When Al2BiLaO6 [R3] (biaxially strained by +3% in the (0001) plane, cell otherwise fixed) is calculated with WC, the theoretical smallest direct gap is 3.321 eV. When AuRbCsBr [F-43m] (in the unit cell of CsRbAuI) is calculated with hybrid DFT (HSE06), the theoretical band gap is 3.67 eV. We ran hybrid DFT (HSE06) on SnGe5 [P6_3mc] and found that its theoretical band gap is 0.00 eV. We ran DFT (r2SCAN) on BaSb2O6 [Pbam] and found that its hole mass (harmonic mean over directions) is 1.477 m_e. When AlInZn3S6 [R3m] is calculated with PET-OMat-S+D3(BJ) (machine-learned potential) (remark: without LO-TO splitting), the highest zone-center phonon frequency is 433 cm⁻¹. We ran BEEF-vdW on HfTaAl2 [Cmmm] (on the lattice of TiTaAl2) and found that its density of states within about 0.2 eV of the Fermi level is 0.532 states/eV per atom, its mean Fermi velocity is 5.234 10⁵ m/s, its Drude plasma energy (mean over directions) is 5.808 eV and its resistivity times mean free path, ρλ (mean over directions) is 9.643 10⁻¹⁶ Ω m². In experiments on Bi2S3 (Pnma), the smallest direct gap is 1.7 eV (electrodeposited film). When bismuthinite (Bi2S3) [Pnma] (+3.6% shear strain between [010] and [100]) is calculated with DD-RSH-CAM, the theoretical smallest direct gap is 2.166 eV. When WScO4 [Cmmm] is calculated with DFT (r2SCAN), the lowest optical phonon at the zone centre (negative if imaginary) is 115.6 cm⁻¹. When LiZnP (F-43m) is measured, the volume is 16.08 Å³/atom (diffraction). We ran DFT-LDA on LiZnP [F-43m] and found that its volume is 14.7 Å³ per atom. When Zn6CuZr2 [P6/mmm] (in the unit cell of Zr2AgZn6) is calculated with DFT (PBEsol), the resistivity at 300 K is 39.4 μΩ cm. We ran DFT (r2SCAN) on AlGa2AsSe2S [Cm] and found that its formation energy is -0.76 eV per atom. When Pb2CsFrF6 [Fm-3m] (-1.6% (111) biaxial strain) is calculated with PET-MAD-S 1.6 (machine-learned potential), the volume is 22.4 Å³ per atom.